Simulation summary

DFT (r2SCAN) gives Cd3ZnS2Te2 in Cmm2 a volume of 28 Å³/atom.
optB88-vdW gives an ordered Mg0.5Zn0.5O(010) slab in Pmc21 (slab thickness = 11.2 Å) (remark: doubtful: it includes the strain energy of another functional's geometry) a surface energy of 1.6 J/m2.
DFT-PBEsol predicts that Si at the Sb position in CaZn2Sb2 in P-3m1 (substitution level 1/12) has a lattice constant a of 4.375 Å, a lattice constant c of 7.337 Å, a mean distance from the doped site to its 4 nearest neighbours of 2.449 Å and a change in volume per atom of -2.044 %.
r2SCAN+D4 predicts that a neutral Se vacancy (next to 6 Sb) in BiSb3Se3Te3 in Cm (30-atom supercell) has a computed widest gap near the Fermi level of 0.393 eV and a computed gap between filled and empty levels of 0.393 eV.
MACE-MPA-0 (machine-learned potential) gives the (010) surface of Hf2TiCN2 in Imm2 (11.3 Å film) a surface energy of 1.6 J/m2.
DFT-PBE gives a (001) thin film of Fe4Ni (~7 Å thick) a lattice constant a of 2.866 Å and a mean distance to the nearest neighbour of 2.440 Å.
hybrid DFT (HSE06) gives B2PN in P-4m2 a computed widest gap near the Fermi level of 1.361 eV and a computed gap between filled and empty levels of 1.361 eV.
DFT (r2SCAN) predicts that AlInGa4As6 in Cm has a volume of 24 Å³/atom.
rev-vdW-DF2 predicts that Sb at the Se position (next to 2 Ge and 1 Sn) in ordered Sn0.5Ge0.5Se2 in P2/m (substitution level 1/16) has a substitution energy of 0.1 eV.
DFT-PBE predicts that the (11-20) surface of Sn3Ge in P3m1 (6.8 Å film, hydrogen-capped) has a distance between the film's outermost nuclei other than H of 4.599 Å and a shortest distance between two atoms other than H of 2.672 Å.
PBE0@PBE gives Si3CO8 in C2 a computed widest gap near the Fermi level of 8.659 eV and a computed gap between filled and empty levels of 8.659 eV.
PET-MAD-S 1.6+D3(BJ) (machine-learned potential) gives ordered BiSbSe1.5TeS0.5 in Cm a shear modulus (Hill average) of 16.12 GPa, a Young's modulus (Hill average) of 40.13 GPa, a highest zone-centre vibration of the computed cell of 196.1 cm⁻¹ and an energy of mixing from Bi2Sb2Se3Te3 and Bi2Sb2Se3S3 in the Cm structure of 18.45 meV/atom.
DFT (r2SCAN) gives AlBN2 in R3m a volume of 8 Å³/atom.
DFT-PBEsol gives Ge substituting for Si in Mg2SnSiN4 in I-4 (1 in 4) (remark: doubtful: it includes the strain energy of another functional's geometry) a substitution energy of 2.4 eV.
PBE0 predicts that SiC in Imm2 (at a (110) biaxial strain of +2.25%) has a computed widest gap near the Fermi level of 2.839 eV and a computed gap between filled and empty levels of 2.839 eV. As measured, unstrained SiC (8-layer polytype, P63mc) has a band gap of 2.8 eV (optical).
DFT-PBE gives a TiVSi4(010) slab in Amm2 (slab thickness = 6.9 Å) a surface energy of 1.8 J/m2.
rVV10 predicts that Sb substituting for S (site 5 of 6) in NbSnS3Se in Cm (1 in 18) has a substitution energy of 0.9 eV.
r2SCAN+rVV10 gives Ti5VN6 in C2/m a density of states within about 0.4 eV of the Fermi level of 0.461 states/eV per atom.
DFT-PBEsol gives a TaW3Si8(010) slab in Cmmm (slab thickness = 11.8 Å) a work function of 4.5 eV.
DFT-PBEsol gives a (110) thin film of ScVSi4 (about 8 Å thick, orientation given in the ordered crystal's axes, with magnesium in place of the outermost scandium) (remark: doubtful: the cells may differ in a second way, such as a distortion that only some of them made, so their differences needn't come from the stated change) a density of states within about 0.2 eV of the Fermi level of 0.619 states/eV per atom.
PET-OMAD-S (machine-learned potential) gives a Si3GeSn2(010) slab in Cm (4.1-Å-thick slab passivated with hydrogen) a surface energy relative to the bulk and H2 molecules of 0.234 J/m².
DFT-PBEsol predicts that a neutral Li vacancy in LiAg3 in P63/mmc (+3% biaxial strain in the (0001) plane, 24-atom supercell) has a mean outward shift of the defect site's first shell of neighbours of -0.013 Å and a largest shift of a host atom of 0.028 Å.
DFT-PBEsol predicts that rock-salt NaBr in Fm-3m has a computed band gap of 4.1 eV. In the lab, it shows a band gap of 7.5 eV (NaCl structure).
DFT (LDA) gives a TiTaRe2(110) slab in Fm-3m (slab thickness = 6.7 Å) (remark: doubtful: it includes the strain energy of another functional's geometry) a surface energy of 3.5 J/m2.